r2SCAN meta-GGA predicts that Pt3W2Nb (P4/mmm, no. 123) has a ρ of 18.61 g/cm³, a nearest-neighbor distance averaged over all atoms of 2.744 angstrom, a length of lattice vector a of 2.744 angstrom, a c of 12.40 angstrom and a ⟨d⟩ from the Pt site to its 12 NNs of 2.804 angstrom.

r2SCAN meta-GGA predicts that Be2Zn3S3Te2 (R3m) has a ρ of 4.505 g/cm³, a nearest-neighbor distance averaged over all atoms of 2.295 angstrom, a length of lattice vector a of 3.886 angstrom, a c of 47.83 angstrom and a ⟨d⟩ from the Be site to its 4 NNs of 2.339 angstrom.

r2SCAN meta-GGA gives CdCaSi2N4 (I-4, no. 82) a ρ of 4.600 g/cm³, a nearest-neighbor distance averaged over all atoms of 1.896 angstrom, a length of lattice vector a of 5.007 angstrom, a c of 7.623 angstrom and a ⟨d⟩ from the Cd site to its 4 NNs of 2.329 angstrom.

r2SCAN meta-GGA predicts that Ru2LaGeAs (I4mm, no. 107) has a ρ of 8.664 g/cm³, a nearest-neighbor distance averaged over all atoms of 2.609 angstrom, a length of lattice vector a of 4.260 angstrom, a c of 10.32 angstrom and a ⟨d⟩ from the La site to its 22 NNs of 3.541 angstrom.

HSE06 hybrid DFT predicts that InSbTeO6 (P312) has a ρ of 5.073 g/cm³, a nearest-neighbor distance averaged over all atoms of 2.047 angstrom, a length of lattice vector a of 5.249 angstrom and a ⟨d⟩ from the In site to its 6 NNs of 2.885 angstrom.

r2SCAN meta-GGA predicts that LaTi2CoIr (Cmcm) has a ρ of 8.596 g/cm³, a nearest-neighbor distance averaged over all atoms of 2.611 angstrom, a length of lattice vector a of 6.021 angstrom, a lattice constant b of 10.37 angstrom, a c of 6.009 angstrom and an Ir–neighbour distance averaged over the 5 closest atoms of 2.572 angstrom.

DFT (PBEsol) predicts that lithia (Li2O) (P42/mnm, no. 136) (P42/mnm symmetry prior to optimization) has a ρ of 1.760 g/cm³, a nearest-neighbor distance averaged over all atoms of 1.890 angstrom, a length of lattice vector a of 4.288 angstrom, a c of 3.065 angstrom and a minimum distance from Li to any other atom of 1.890 angstrom. In experiments on Li2O (fluorite, Fm-3m), the density is 2.01 g/cm³ (X-ray).

r2SCAN meta-GGA gives CuSc2Mg2 (I4/mmm, no. 139) (-0.5% uniaxial strain parallel to [100]) a ρ of 3.248 g/cm³, a nearest-neighbor distance averaged over all atoms of 2.906 angstrom, a shortest Mg nearest-neighbour distance of 3.086 angstrom and a longest Mg–X distance (X = first-shell neighbor) of 3.273 angstrom.

r2SCAN meta-GGA gives Ti4C3N (Cmmm, no. 65) a ρ of 5.036 g/cm³, a nearest-neighbor distance averaged over all atoms of 2.147 angstrom, a length of lattice vector a of 6.089 angstrom, a lattice constant b of 8.599 angstrom, a c of 3.042 angstrom and a ⟨d⟩ from the Ti site to its 6 NNs of 2.151 angstrom.

r2SCAN meta-GGA predicts that L12 ZrPt3 (Pm-3m) has a ρ of 17.26 g/cm³, a nearest-neighbor distance averaged over all atoms of 2.844 angstrom, a length of lattice vector a of 4.022 angstrom and a ⟨d⟩ from the Zr site to its 12 NNs of 2.844 angstrom. In experiments on it, a = 3.99 Å (diffraction).

r2SCAN meta-GGA gives La4Se3SF4 (Fmm2, no. 42) a ρ of 5.921 g/cm³, a nearest-neighbor distance averaged over all atoms of 2.662 angstrom, a length of lattice vector a of 8.329 angstrom, a lattice constant b of 8.372 angstrom, a c of 14.49 angstrom and a S–neighbour distance averaged over the 12 closest atoms of 3.180 angstrom.

r2SCAN meta-GGA gives Sc3Cd3As3SeS2 (Cm, no. 8) a ρ of 4.241 g/cm³, a nearest-neighbor distance averaged over all atoms of 2.561 angstrom, a length of lattice vector a of 7.395 angstrom, a lattice constant b of 12.81 angstrom, a c of 7.365 angstrom and a conventional-cell β of 109.5 deg.

r2SCAN meta-GGA gives V2ZrHfSi2 (I4mm, no. 107) a ρ of 7.357 g/cm³, a nearest-neighbor distance averaged over all atoms of 2.614 angstrom, a length of lattice vector a of 3.677 angstrom, a c of 14.29 angstrom and a ⟨d⟩ from the V site to its 8 NNs of 2.586 angstrom.

r2SCAN meta-GGA gives TiCdLi2O4 (I-4, no. 82) a ρ of 4.056 g/cm³, a nearest-neighbor distance averaged over all atoms of 1.914 angstrom, a length of lattice vector a of 4.581 angstrom, a c of 9.291 angstrom and a Li–neighbour distance averaged over the 4 closest atoms of 2.003 angstrom.

r2SCAN meta-GGA gives InN (P-6m2) a ρ of 8.148 g/cm³, a nearest-neighbor distance averaged over all atoms of 2.365 angstrom, a length of lattice vector a of 3.222 angstrom, a c of 2.921 angstrom and a ⟨d⟩ from the In site to its 6 NNs of 2.365 angstrom. When InN (P63mc) is measured, the density is 7 g/cm³.

DFT (PBEsol) gives Ir3LaB2 (P6/mmm, no. 191) a ρ of 14.95 g/cm³, a nearest-neighbor distance averaged over all atoms of 2.372 angstrom, a length of lattice vector a of 5.516 angstrom, a c of 3.108 angstrom and a ⟨d⟩ from the La site to its 20 NNs of 3.166 angstrom. Experiment gives it a = 5.546, c = 3.115 Å (300 K, powder XRD).